Calculated properties

Rh4Zn3Sb in I4/mmm, neutral Zn-on-Sb antisite, 32-atom cell, from the pure elements by r2SCAN → formation energy 0.15 eV
TiTa in Cmmm, (100) surface, 9.3 Å film by HISS → density of electronic states g(E) within roughly 0.2 eV on either side of the Fermi level 1.100 states/eV per atom
Y$_{2}$PTe in R$\bar{3}$m by r2SCAN → lattice parameter along the a axis 4.125 angstrom, c-axis lattice parameter 21.14 angstrom, density 5.380 g cm⁻³, ⟨d$_{NN}$⟩ 2.888 angstrom, shortest interatomic distance d$_{min}$ 2.805 angstrom
Ba$_{3}$Sr$_{3}$Mg$_{3}$Zn$_{2}$HgN$_{3}$ in Pmmm by PBEsol → density of electronic states g(E) within roughly 0.4 eV on either side of the Fermi level 0.636 states/eV per atom, G$_{VRH}$ 25.11 GPa, polycrystalline Young's modulus (Hill) 62.96 GPa, highest Γ-point phonon frequency of the simulation cell 573.7 cm⁻¹, ΔH$_{mix}$ relative to BaSrMgZnN (Pmmm) and BaSrMgHgN (Pmmm) -1.443 meV/atom, Poisson's ratio (Hill) 0.254
6R-TaSe$_{2}$, Sn atom occupying a Ta lattice site (Sn$_{Ta}$) (site 2 of 2), 1 out of 8 by r2SCAN (remark: doubtful: it includes the strain energy of another functional's geometry) → energy of substitution 3.33 eV
GaAl$_{3}$P$_{2}$Sb$_{2}$(010) surface in Cm, 4.1 Å thick by r²SCAN+D3(BJ) (remark: doubtful: it includes the strain energy of another functional's geometry) → surface formation energy 0.69 J/m²
triclinic Ba₂LaRuO₆ in P1̄ by TASK (remark: not the ground state) → highest spin magnetic moment among all atomic sites 2.187 μB; vs measured: ordered moment = 1.96 μB (powder, for Ru, neutron diffraction)
PbGeI$_{4}$ in C2/m, two-dimensional structure, 2-layer stack by HSE06 → ionization potential (IP) 6.55 eV